First-principles data

At the HSE06 hybrid DFT level, PdP2F12 (P-1, triclinic) shows a computed band gap of 3.17 eV.
At the r2SCAN meta-GGA level, Au7V (I4/mmm, tetragonal) (lattice parameters set to VPd7 values) shows a computed band gap of 0.00 eV.
According to HSE06+D3(BJ), Al2ZnSe4 (R-3m, rhombohedral) has a computed band gap of 1.91 eV. When Al2ZnSe4 (I-4) is measured, the band gap is 3.52 eV (at 13 K, by optical spectroscopy, on a single crystal).
At the r2SCANh level, Au4Li3NaBr8 (R-3m, rhombohedral) ((0001) biaxial strain, ε_∥ = +2.4%, ε_⊥ = 0) shows a computed band gap of 3.90 eV.